Simulation summary

Pb2SnHgSe4 (P2/m) | DFT-LDA (remark: doubtful: it includes the strain energy of another functional's geometry) | formation energy from the elements: -0.37 eV/atom
ordered Cs1.5Rb1.5Bi (P3m1), +1.6% biaxial strain in the (0001) plane, other dimensions held | GGA-PBEsol | DOS near EF (about ±0.2 eV): 0.674 states/eV per atom | energy difference ΔE with respect to the unstrained lattice: 1.901 meV/atom | average of the two in-plane principal stresses (tension taken as positive): 0.366 GPa
W2MoSi5C8 (R3m) | PET-OMAD-S (machine-learned potential) | atomic volume: 11.2 Å^3/atom
Sn4CGe3 (P3m1), +1.8% shear strain between [0001] and [1-100] | HSE06 hybrid DFT | calculated bandgap: 0.00 eV
C40H60N2O6 (P-1), at 4 GPa | N12-SX | calculated direct gap Eg,dir: 1.605 eV; vs experimental value: C40H60N2O6 (P-1): optical gap = 1.91 eV (film, optical absorption)
Sn2GeSe6, two-dimensional (2D) nanosheet, +0.5% biaxial strain in its plane | PBEsol+D3(BJ) | electron affinity: 5.42 eV
C7Cl5N (Pc) | r²SCAN+rVV10 | formation energy from the elements: 0.08 eV/atom
ScWF6 (Fm-3m) | mBEEF | atomic volume: 16.8 Å^3/atom
Ac2SeTeH2 (P-3m1), on the lattice of Ac2SeTeF2 | HSE06 hybrid DFT | calculated bandgap: 2.93 eV
Hf3C2 (P-3m1) | HSE06 hybrid DFT | formation energy from the elements: -0.87 eV/atom
Chevrel-phase UMo6S8, +1% biaxial strain in the (10-10) plane | GGA-PBEsol | lattice parameter c: 11.43 Å | crystallographic density Dx: 6.832 g/cm^3 | mean nearest-neighbour (NN) spacing: 2.427 Å | minimum distance from U to its nearest neighbors: 2.753 Å | first-shell U bond distance (max.): 2.914 Å | strain along the (10-10) plane normal: -0.881 %; vs experimental value: unstrained UMo6S8 (rhombohedral, R-3): a = 9.05, c = 11.32 Å (hexagonal axes)
Pt10CdIn (Cmmm) | GGA-PBEsol | atomic volume: 15.6 Å^3/atom
Cs2NaIrO6 (Fm-3m) | HSE06 hybrid DFT | calculated bandgap: 1.44 eV
SrZrSe3 (Pnma), -0.5% uniaxial strain along [001] | r2SCAN meta-GGA | first-shell Sr bond distance (max.): 3.437 Å | average strain perpendicular to the loading direction: 0.176 %
ordered Mg0.5Zn0.5O (C2/m), +1.5% biaxial strain in the (001) plane | r2SCAN meta-GGA | atomic volume: 9.7 Å^3/atom
Pt2PdMn3 (P3m1), spins alternating (11-20) planes | v2-sregTM | calculated bandgap: 0.00 eV
TaNbI6Br2 (C2) | HSE06+D3 (remark: doubtful) | hole effective mass mh* harmonically averaged over directions: 0.727 mₑ
ordered Sr0.5Ca1.5IrAgN (Cmmm) | HSE06 hybrid DFT (remark: doubtful: it includes the strain energy of another functional's geometry) | E − E(Fmmm ordering): -9.539 meV/atom
ordered Zn2SnS1.5Se1.5 (Cm) | GW (G0W0 from PBEsol) | calculated bandgap: 1.43 eV
Na5H4F (R-3m), +1% biaxial strain in the (0001) plane, other dimensions held | vdW-DF | hole effective mass mh* harmonically averaged over directions: 2.523 mₑ | energy difference ΔE with respect to the unstrained lattice: 0.591 meV/atom | average of the two in-plane principal stresses (tension taken as positive): 0.648 GPa
LaAgN (P4/nmm) | mBEEF | DOS near EF (about ±0.2 eV): 0.603 states/eV per atom
Sr4WSnO8 (P4/mmm), +1.5% uniaxial strain along [100] | r2SCAN meta-GGA | atomic volume: 14.6 Å^3/atom
TaRuN (P4/nmm) | r2SCAN meta-GGA | atomic volume: 12.0 Å^3/atom
Rb5AgO2Se (P4/mmm) | HSE06 hybrid DFT | atomic volume: 33.0 Å^3/atom
VPtS4 (P2/m) | vdW-DF-C09 | DOS near EF (about ±0.2 eV): 0.414 states/eV per atom | spin polarization ratio near the Fermi energy: 78.47 % | largest single-site spin moment (m_max): 1.181 Bohr magnetons
BaZrPI (R3m) | MS0 | mean carrier speed at the Fermi energy: 1.713 10⁵ m/s
MnCo3Fe2Ni2 (P-4m2) | MS-B86bl (remark: not the ground state) | DOS near EF (about ±0.2 eV): 0.830 states/eV per atom | spin polarization ratio near the Fermi energy: -37.36 % | largest single-site spin moment (m_max): 3.153 Bohr magnetons
NiAu8 (I4/mmm), +2% uniaxial strain along [100] | BEEF-vdW | DOS near EF (about ±0.2 eV): 0.380 states/eV per atom
Hf5Ga4 (P6_3/mcm), on the lattice of Hf5Al4 | GGA-PBEsol | bulk modulus B: 113 GPa
RbK4CuAs2 (R-3m) | PET-MAD-S 1.6 (machine-learned potential) | lowest Γ-point phonon frequency excluding acoustic modes (imaginary reported as negative): 48.22 cm-1
Mg2HgCdSe4 (P3m1) | MACE-MPA-0 (machine-learned potential) (remark: without LO-TO splitting) | maximum zone-center phonon frequency (no LO-TO splitting): 293 cm-1
WGe2 (I4/mmm), +1.2% biaxial strain in the (110) plane | GGA-PBEsol | atomic volume: 15.2 Å^3/atom